Task: estimate the rMGGAC result for NbSn3S3Se5 in P3m1 (P = 1 GPa).
Answer: calculated band gap 0.00 eV

Q: What does r²SCAN give for K5AuAs2 in R-3m?
A: The V/N is 31.9 Å^3/atom.
In experiments on K5AuAs2 (P63/mmc), the volume is 34.15 Å³/atom (diffraction).

Q: What does PBEsol give for NiPd2Sn4 in Cm?
A: The ΔHf is -0.43 eV/atom.

Q: What does LDA give for η-AuSn4 in Ccce?
A: The DOS near EF (about ±0.2 eV) is 0.433 states/eV per atom.

Q: What does GAM give for Mg4STe3 in P3m1?
A: The ΔHf is -0.54 eV/atom.

Task: estimate the PBEsol result for Y6In2N in Fm-3m.
Answer: V/N 24.5 Å^3/atom

Task: estimate the HSE06 result for La2TaNbO8 in P2 (+2.25% [100]/[010] shear strain).
Answer: calculated lowest direct bandgap 5.376 eV, harmonic mean of the directional hole effective masses 1.795 mₑ, strain energy Es 1.254 meV/atom and tangential stress 1.297 GPa

Task: estimate the M08-SO result for Al6AsSb5 in Pmm2.
Answer: calculated lowest direct bandgap 3.236 eV

Task: estimate the TM result for W4GaGeC2 in P-6m2 (remark: doubtful: it includes the strain energy of another functional's geometry).
Answer: ΔHf 0.05 eV/atom

Q: What does r²SCAN give for La3Ni2S6 in I4/mmm?
A: The DOS near EF (about ±0.4 eV) is 0.450 states/eV per atom.

Q: What does PBEsol give for Ir4NiCu5 in P3m1?
A: The ΔHf is 0.11 eV/atom.

Task: estimate the PET-OMat-S (machine-learned potential) result for MnFeIr2Co2Pb2 in P-4m2 (remark: without LO-TO splitting).
Answer: highest phonon wavenumber at q = 0 (without LO–TO splitting) 195 cm-1

Task: estimate the HSE06 result for CdHgS2 in Pna21 (+0.75% biaxial strain in the (001) plane).
Answer: calculated lowest direct bandgap 1.290 eV, harmonic mean of the directional hole effective masses 0.312 mₑ, strain energy Es 0.883 meV/atom and average of the two in-plane principal stresses (tension taken as positive) 0.733 GPa

Q: What does DD-r²SCANH give for MgCdSe2 in Amm2 (under biaxial strain of -0.5% in the (100) plane)?
A: The calculated band gap is 2.92 eV.

Q: What does PBEsol give for Ag2SiTe3 in Imm2 (uniaxial [100] strain of +1.5%, laterally clamped)?
A: The strain energy Es is 1.425 meV/atom and the uniaxial stress (+ tensile, − compressive) is 1.051 GPa.

Task: estimate the r²SCAN result for MgZrIrIn in F-43m.
Answer: lattice parameter a 6.597 angstrom, crystallographic density Dx 9.777 g/cc and average distance from each atom to its closest neighbor 2.857 angstrom